Computed values

o-HfO2 (Pca2₁, polar), film orientation (111), biaxial strain ε = +1% by PBEsol (remark: not checked against measurements) → lattice constant a 5.253 Å, lattice constant b 5.038 Å, lattice constant c 5.057 Å
Y-doped, O-deficient anatase TiO2 (4 Y_Ti + 2 V_O in 8 f.u.), energetically most favorable arrangement found, stress-free (C2/c), referred to the ideal anatase cell with a ≤ b by PBEsol (remark: not checked against measurements; the anatase cell is probably only metastable; the anatase cell is partly reconstructed) → lattice constant a 3.676 Å, lattice constant b 3.992 Å, lattice constant c 10.869 Å, volume per formula unit 39.70 Å³, largest deviation of a cell angle from 90° 5.4 degrees
LiRhGa2 (#225) by r2SCAN → lattice constant a 6.0073 Å; vs measured: a = 6.007 Å (diffraction)
zinc blende Al0.83Sc0.17N with Ga on 50% of the cation sites, stress-free, one quasi-random Ga24Al16Sc8N48 cell by PBEsol → lattice constant a 4.515 Å
(Be, H) co-doped anatase TiO2 (1 Be_Ti + 2 H_i in 8 f.u.), most stable configuration found, fully relaxed cell, P1 symmetry, ideal anatase axes with a ≤ b by LDA (remark: not checked against measurements) → lattice constant a 3.615 Å, lattice constant b 3.776 Å, lattice constant c 9.588 Å, volume per formula unit 32.70 Å³, largest deviation of a cell angle from 90° 1.9 degrees
Bi-doped, O-deficient anatase TiO2 (2 Bi_Ti + 1 V_O in 12 f.u.), most stable configuration found, fully relaxed cell, P1 symmetry, ideal anatase axes with a ≤ b by r2SCAN+rVV10 (remark: not checked against measurements; the anatase cell is partly reconstructed) → lattice constant a 3.540 Å, lattice constant b 3.656 Å, lattice constant c 11.280 Å, volume per formula unit 36.36 Å³, largest deviation of a cell angle from 90° 4.9 degrees
zinc-blende-type GaN alloyed with Ge, with cation-site fractions of 12.5% Ge and 4.17% compensating vacancies, zero external stress, random alloy modelled by one Ga40Ge6N48 SQS by r2SCAN+rVV10 (remark: not checked against measurements) → lattice constant a 4.480 Å
Y-substituted polar orthorhombic ZrO2 with Y on 6.25% of cation sites and 1.56% of the O sites vacant to compensate it, zero external stress, random alloy modelled by one Zr30Y2O63 SQS by r2SCAN+rVV10 → lattice constant a 5.281 Å, lattice constant b 5.076 Å, lattice constant c 5.111 Å
magnesium- and tin-codoped wurtzite GaN, with 8.33% and 8.33% of cation sites occupied, respectively, zero external stress, random alloy modelled by one Ga40Mg4Sn4N48 SQS by LDA (remark: not checked against measurements) → lattice constant a 3.194 Å, lattice constant c 5.187 Å
polar orthorhombic (Pca21) ZrO2 with Gd on 12.5% of the cation sites, Si on 6.25% of the cation sites and compensating vacancies on 3.12% of the O sites, stress-free, one quasi-random Zr26Gd4Si2O62 cell by LDA (remark: not checked against measurements; the polar phase is strongly distorted) → lattice constant a 5.190 Å, lattice constant b 5.058 Å, lattice constant c 5.077 Å
layered hexagonal phase of GaN with an erbium cation fraction of 25%, constrained to stay flat, zero external stress, random alloy modelled by one Ga36Er12N48 SQS by r2SCAN+rVV10 (remark: not checked against measurements) → lattice constant a 3.470 Å, lattice constant c 4.738 Å
the 180° domain wall on (10-10) in wurtzite Al0.833Ca0.083Hf0.083N, the zigzag inversion boundary IDB*, one random arrangement of 216 sites by r2SCAN+rVV10 → lattice constant a (of a single domain) 3.205 Å, lattice constant c (of a single domain) 5.040 Å
8-formula-unit perovskite SrTiO3 cell containing 1 Ti in place of Sr and 1 vacant Sr site, zero-stress geometry in P1, lowest-energy atomic arrangement found, axes chosen so that apc ≤ bpc ≤ cpc by r2SCAN+rVV10 (remark: not checked against measurements; functionals give different space groups) → lattice constant a 3.845 Å, lattice constant b 3.848 Å, lattice constant c 3.988 Å, volume per formula unit 58.99 Å³, mean bond angle at the anions that join octahedra 162.0 degrees, largest deviation of a cell angle from 90° 1.2 degrees
bulk fcc Ir, equilibrium lattice at zero stress by r2SCAN+rVV10 (remark: not checked against measurements) → lattice constant a 3.847 Å
o-Hf0.5Zr0.5O2 (Pca2₁, polar), (001) thin film under +1% biaxial strain, one quasirandom Hf16Zr16O64 supercell by r2SCAN+rVV10 (remark: not checked against measurements) → lattice constant a 5.303 Å, lattice constant b 5.090 Å, lattice constant c 5.033 Å
zinc- and silicon-codoped wurtzite AlN, with 4.17% and 4.17% of cation sites occupied, respectively, zero external stress, random alloy modelled by one Al44Zn2Si2N48 SQS by PBEsol (remark: not checked against measurements) → lattice constant a 3.110 Å, lattice constant c 4.990 Å
layered hexagonal phase of ZnO with a magnesium cation fraction of 50%, constrained to stay flat, epitaxially strained to the (0001) plane of the wurtzite phase at +2% biaxial strain, single Zn24Mg24O48 SQS by PBEsol (remark: not checked against measurements) → lattice constant a 3.320 Å, lattice constant c 4.513 Å
(10-10) 180° domain wall in wurtzite Al0.833Sc0.083Y0.083N, zigzag-type IDB*, one random solid-solution snapshot, N = 216 sites by r2SCAN+rVV10 → lattice constant a (of a single domain) 3.201 Å, lattice constant c (of a single domain) 5.046 Å
Lu-doped wurtzite GaN with Lu on 8.33% of cation sites, zero external stress, random alloy modelled by one Ga44Lu4N48 SQS by r2SCAN+rVV10 (remark: not checked against measurements) → lattice constant a 3.221 Å, lattice constant c 5.204 Å
Mg/Ti co-substituted AlN in the layered hexagonal phase, kept flat, with cation-site fractions of 12.5% and 12.5%, respectively, zero external stress, random alloy modelled by one Al36Mg6Ti6N48 SQS by PBEsol (remark: not checked against measurements) → lattice constant a 3.355 Å, lattice constant c 4.179 Å
Y-doped rocksalt Al0.75Sc0.25N with 8.33% of the cation sites substituted, zero external stress, random alloy modelled by one Al32Sc12Y4N48 SQS by PBEsol (remark: not checked against measurements) → lattice constant a 4.256 Å
L12 ScIr3 (Pm-3m) by r2SCAN → lattice constant a 3.9187 Å
wurtzite ZnO with Na on 4.17% of the cation sites and Sc on 4.17% of the cation sites, stress-free, one quasi-random Zn44Na2Sc2O48 cell by r2SCAN+rVV10 (remark: not checked against measurements) → lattice constant a 3.251 Å, lattice constant c 5.199 Å
polar orthorhombic (Pca21) Hf0.5Zr0.5O2 with Lu on 6.25% of the cation sites and compensating vacancies on 1.56% of the O sites, (001) film at 0% biaxial strain, one quasi-random Hf15Zr15Lu2O63 cell by r2SCAN (remark: not checked against measurements) → lattice constant a 5.272 Å, lattice constant b 5.062 Å, lattice constant c 5.101 Å